Compound & Symmetry & System & Functional & Average volume per atom [Å^3/atom] & observed \\
\hline
Zr2Sn3S4Se6 & P3m1 & - & r²SCAN+D3(BJ) & 24.7 & - \\
In2Al4As3PSb2 & C2 & - & PBEsol & 26.0 & - \\
V2Pt3Zn & P4/mmm & [001] axis strained uniaxially by +1.5% & r2SCAN & 14.2 & - \\
Nb (niobium metal) & Fddd & - & PBEsol & 17.8 & Nb (Im-3m): volume 17.98 Å³/atom (diffraction) \\
Mg4ZnHgO6 & C2/m & - & BEEF-vdW & 10.9 & - \\
CdCN2 (cadmium cyanamide) & R-3m & [11-20] axis strained uniaxially by -1.5% & PET-OMat-S (machine-learned potential) & 13.6 & unstrained CdCN2 (R-3m): volume 13.10 Å³/atom (diffraction) \\
Cd2Hg3Zn3Se8 & P3m1 & - & optPBE-vdW & 28.2 & - \\
MoCo & Pmma & - & HSEsol & 12.1 & - \\
Zr2Ga & I4/mcm & - & HISS & 20.4 & volume 20.39 Å³/atom (diffraction) \\
L12 Ni3Fe & Pm-3m & - & SevenNet-0 (machine-learned potential) & 11.0 & volume 11.14 Å³/atom (diffraction) \\
B4As3P & Cm & - & PBEsol & 13.1 & - \\
Hg2MoWO8 & C2 & - & CHGNet 0.3.0 (machine-learned potential) & 14.6 & - \\
TlCu3S2 & C2/m & - & r²SCAN+rVV10 & 17.5 & - \\
Mg6TiO8 & Fm-3m & [001] axis strained uniaxially by +1.5% & SevenNet-0 (machine-learned potential) & 10.4 & - \\
VIr & I41/amd & - & PET-OMAD-S (machine-learned potential) & 13.5 & VIr (P4/mmm): volume 14.00 Å³/atom (diffraction) \\
SrGe4Se2S3 & Immm & - & r2SCAN & 22.6 & - \\